vanadium tungsten nitride (VWN2) in Imm2, -2% uniaxial strain along [100] | DFT-PBE | volume per atom: 9 A^3/atom
Nb-W-Mo compound Nb2W2Mo in Cm, +3% biaxial strain in the (001) plane | PET-OMat-S (machine-learned potential) | volume per atom: 17 A^3/atom
Co6Mn in P-3m1 | DFT-PBEsol | volume per atom: 10 A^3/atom
barium calcium gold silicide (BaCaAu2Si2) in Pmm2 | PET-MAD-S 1.6 (machine-learned potential) | volume per atom: 25 A^3/atom
BaCaCd2O4 in P4/mmm | DFT-PBE | volume per atom: 17 A^3/atom
Cu3Ni in I4/mmm, -1% uniaxial strain along [100] | PET-MAD-S 1.6 (machine-learned potential) | volume per atom: 11 A^3/atom
europium strontium bromide (Eu4SrBr10) in R-3m | PBE+U | volume per atom: 34 A^3/atom
CaGaSiH in P3m1 | DFT (LDA) | volume per atom: 16 A^3/atom; vs expt.: volume = 17.26 Å³/atom (diffraction)